DFT (LDA) predicts that cubic perovskite yttrium orthoaluminate in Pm-3m, No. 221 has a directionally averaged hole effective mass (harmonic mean) of 0.725 m_0.

DFT (LDA) gives Cr4AlSnC2 in P-6m2, No. 187 a magnetization M of 0.1 Bohr magnetons per atom.

DFT-r2SCAN gives MoIn4 in Immm a magnetization M of 0.3 Bohr magnetons per atom.

DFT-HSE06 predicts that ScInGa2N4 in Pm, No. 6 has a calculated lowest direct band-gap energy E_dir of 2.561 eV.

DFT-PBEsol predicts that RuNiSi4 in P4/mmm has a density of electronic states g(E) within roughly 0.2 eV on either side of the Fermi level of 0.354 states/eV per atom, a Hill shear modulus of 48.73 GPa, an E_Hill of 133.4 GPa, a single-crystal elastic constant C11 of 223.0 GPa, a single-crystal elastic constant C12 of 120.6 GPa and a single-crystal elastic constant C13 of 155.2 GPa.

PBE0 predicts that RbAu3O2 in P-3m1, No. 164 has a calculated electronic band gap of 3.6 eV.

MACE-MPA-0 (machine-learned potential) gives CrMnS2 in Imm2, No. 44 a lowest zone-centre optic mode frequency (negative when imaginary) of 87.25 cm⁻¹.

DFT-PBE predicts that orthorhombic tridymite (SiO2) in C2221 (-1% biaxial strain in the (001) plane) has a cell parameter a of 4.993 Å, a cell length b of 8.808 Å, a c of 8.396 Å, a density of 2.162 g/cm3, an average distance from each atom to its closest neighbor of 1.620 Å and a shortest bond length from Si to its first coordination sphere of 1.615 Å. In the lab, SiO2 (C2221) shows a = 5.034, b = 8.755, c = 8.212 Å (diffraction, on the paper's own axes). In the lab, unstrained SiO2 (α-tridymite, C2221) shows a density of 2.26 g/cm³ (natural mineral).